formula & symmetry & case & functional & volume [Å³/atom] & experiment \\
\hline
SnAs$_3$ & Pmm2 & - & DFT-r2SCAN & 23 & - \\
In$_2$GaAlP$_4$ & P3m1 & - & DFT-r2SCAN & 23 & - \\
YNi2Si2 & I4/mmm & +1% biaxial strain in the (110) plane & DFT (LDA) & 14 & unstrained YNi2Si2 (I4/mmm): volume = 14.97 Å³/atom (diffraction) \\
trifluorosilane & Cmc2$_1$ & at 3 GPa & HSE06+D3 & 12 & - \\
CsInBr$_2$ & R-3m & - & PET-OMAD-S (machine-learned potential) & 40 & - \\
TaCr$_2$ & Fd-3m & +2% uniaxial strain along [111] & DFT-HSE06 & 14 & unstrained TaCr2 (P63/mmc): volume = 14.11 Å³/atom (diffraction) \\
TaSi & Pnma & - & DFT-r2SCAN & 15 & - \\
ScNbGe & P4/nmm & - & DFT-r2SCAN & 19 & - \\
Mg$_3$Zn$_2$Se$_5$ & I-4m2 & - & PET-MAD-S 1.6 (machine-learned potential) & 25 & - \\
Tl4H4TeSe3 & P1 & - & r2SCAN+D3(BJ) & 27 & - \\
InGaZnO4 & R3m & -2% uniaxial strain along [0001] & DFT-r2SCAN & 12 & - \\
Ta$_2$Nb$_2$CN & P3m1 & +1% biaxial strain in the (11-20) plane & PET-OMat-S (machine-learned potential) & 14 & - \\
Si$_2$GeSn & Cm & - & GFN1-xTB (tight binding) & 24 & - \\
HgZn$_3$S$_2$Te$_2$ & R3m & - & DFT-r2SCAN & 25 & - \\
rock-salt indium nitride & Fm-3m & - & DFT-PBEsol & 13 & InN (P63mc): volume = 15.39 Å³/atom (diffraction) \\
CSi3 & P3m1 & - & DFT-PBEsol & 15 & - \\